DFT results

| formula | space group | system | method | remark | result | observed |
|---|---|---|---|---|---|---|
| Mg2TiSiO6 | R3 | - | MACE-MPA-0 (machine-learned potential) | - | modulus of rigidity (Hill average) 94.05 GPa; E_Hill 237.7 GPa; c11 348.4 GPa; c12 134.3 GPa; c13 72.86 GPa; c33 275.9 GPa | - |
| Fe2CoNiB2 | Pma2 | - | PET-OMat-S (machine-learned potential) | - | modulus of rigidity (Hill average) 103.6 GPa; E_Hill 267.6 GPa | - |
| RhPtPb4 | Cmme | - | MACE-MPA-0 (machine-learned potential) | - | modulus of rigidity (Hill average) 20.38 GPa; E_Hill 55.85 GPa; Poisson's ratio from the Hill-averaged bulk and shear moduli 0.370; aggregate compressional wave velocity VP 2.742 km s⁻¹; isotropic aggregate VS 1.244 km s⁻¹; ΘD (elastic) 145.4 K | - |
| ordered Ta5Ge1.5Si1.5 | Fmm2 | - | MACE-MPA-0 (machine-learned potential) | - | modulus of rigidity (Hill average) 128.0 GPa; E_Hill 328.3 GPa; Poisson's ratio from the Hill-averaged bulk and shear moduli 0.282; aggregate compressional wave velocity VP 5.578 km s⁻¹; isotropic aggregate VS 3.073 km s⁻¹; ΘD (elastic) 403.3 K | - |
| ordered Hg0.5Zn0.5S0.5Te0.5 | P-4m2 | - | DFT-PBE | - | modulus of rigidity (Hill average) 14.29 GPa; E_Hill 38.88 GPa; c11 76.66 GPa; c12 23.70 GPa; c13 38.73 GPa; c33 62.77 GPa | - |
| LaLuO3 | P3m1 | using the LaScO3 cell parameters | DFT-PBEsol | - | modulus of rigidity (Hill average) 48.46 GPa; E_Hill 132.9 GPa; c11 270.8 GPa; c12 194.0 GPa; c13 122.9 GPa | - |
| SrCaNb2O6 | P4/mmm | - | SevenNet-0 (machine-learned potential) | - | modulus of rigidity (Hill average) 62.38 GPa; E_Hill 167.6 GPa; c11 331.6 GPa; c12 101.3 GPa; c13 101.3 GPa; c33 336.1 GPa | - |
| Be3La2P4 | P-6m2 | - | AM05 | doubtful | modulus of rigidity (Hill average) 30.75 GPa; E_Hill 80.21 GPa; c11 119.6 GPa; c12 61.37 GPa; c13 32.65 GPa; c33 124.2 GPa | - |
| Gd2SeP | R-3m | - | SevenNet-l3i5 (machine-learned potential) | - | modulus of rigidity (Hill average) 41.17 GPa; E_Hill 103.0 GPa; Poisson's ratio from the Hill-averaged bulk and shear moduli 0.251; aggregate compressional wave velocity VP 4.148 km s⁻¹; isotropic aggregate VS 2.390 km s⁻¹; ΘD (elastic) 272.2 K | - |
| CuZn3O4 | Cm | - | SevenNet-l3i5 (machine-learned potential) | - | modulus of rigidity (Hill average) 24.69 GPa; E_Hill 69.34 GPa; Poisson's ratio from the Hill-averaged bulk and shear moduli 0.404; aggregate compressional wave velocity VP 5.305 km s⁻¹; isotropic aggregate VS 2.126 km s⁻¹; ΘD (elastic) 310.6 K | - |
| TiZrVSi6 | P2 | - | PET-OMat-S (machine-learned potential) | - | modulus of rigidity (Hill average) 96.75 GPa; E_Hill 236.5 GPa; Poisson's ratio from the Hill-averaged bulk and shear moduli 0.222; aggregate compressional wave velocity VP 7.720 km s⁻¹; isotropic aggregate VS 4.614 km s⁻¹; ΘD (elastic) 622.6 K | - |
| B20 CoSi | P213 | - | DFT-PBEsol | - | modulus of rigidity (Hill average) 128.3 GPa; E_Hill 327.1 GPa; c11 407.4 GPa; c12 158.7 GPa; c44 131.0 GPa | C11 354.3 GPa (single crystal, 6.5 K, sound velocities), C12 133.2 GPa (single crystal, 6.5 K, sound velocities), C44 118.5 GPa (single crystal, 6.5 K, sound velocities) |
| MoCr3Si4 | R3 | - | MACE-MPA-0 (machine-learned potential) | - | modulus of rigidity (Hill average) 105.0 GPa; E_Hill 264.6 GPa; c11 306.3 GPa; c12 109.1 GPa; c13 119.5 GPa; c33 350.9 GPa | - |
| Na4PtO4 | I4/m | - | MACE-MPA-0 (machine-learned potential) | - | modulus of rigidity (Hill average) 17.16 GPa; E_Hill 44.79 GPa; c11 49.17 GPa; c12 17.90 GPa; c13 35.48 GPa; c33 111.6 GPa | - |
| NaNbO3 | Amm2 | - | DFT-PBEsol | - | modulus of rigidity (Hill average) 47.10 GPa; E_Hill 128.3 GPa; Poisson's ratio from the Hill-averaged bulk and shear moduli 0.362; aggregate compressional wave velocity VP 7.023 km s⁻¹; isotropic aggregate VS 3.269 km s⁻¹ | - |
| ordered ScIn0.5Ga0.5O3 | R3 | - | SevenNet-l3i5 (machine-learned potential) | - | modulus of rigidity (Hill average) 68.08 GPa; E_Hill 180.4 GPa; c11 284.6 GPa; c12 147.8 GPa; c13 115.1 GPa; c33 236.9 GPa | - |